Computed values

rhombohedral InGa$_2$AlS$_6$ (space group R3) by PBE => ΔH$_f$ -0.61 eV per atom
cubic perovskite cesium cadmium fluoride (space group Pm$\bar{3}$m) by PBE => ε$_s$ 10.0
cubic SrHfO3 (space group Pm-3m) by PET-OMAD-S+D3(BJ) (machine-learned potential) => lowest ω$_{opt}$(Γ) (< 0 if imaginary) -45.45 cm^-1
tetragonal KLaZr$_2$O$_6$ (space group I$\bar{4}$2m), pressure: 4.5 GPa by r2SCAN => theoretical E$_{gap}$ 4.49 eV
hexagonal titanium aluminide (TiAl) (space group P$\bar{6}$m2) by PET-OMat-S (machine-learned potential) (remark: without LO-TO splitting) => highest-frequency Γ mode without LO–TO splitting 352 cm^-1
monoclinic W$_2$HfSi$_6$ (space group C2/m) by PBE => average nearest-neighbor distance at the 10-coordinate Hf site 2.760 Å
monoclinic CdZn$_3$S$_4$ (space group Pm), -2.4% (100) biaxial strain, out-of-plane dimension fixed by PBE0 => theoretical min. direct gap 3.557 eV; vs expt.: Cd0.25Zn0.75S (alloy, P63mc): band gap 3.2 eV (film, optical absorption)
CaTiO2Te (space group P3m1), +4.5% shear strain between [0001] and [1-100] by PBE (remark: without LO-TO splitting) => highest-frequency Γ mode without LO–TO splitting 550 cm^-1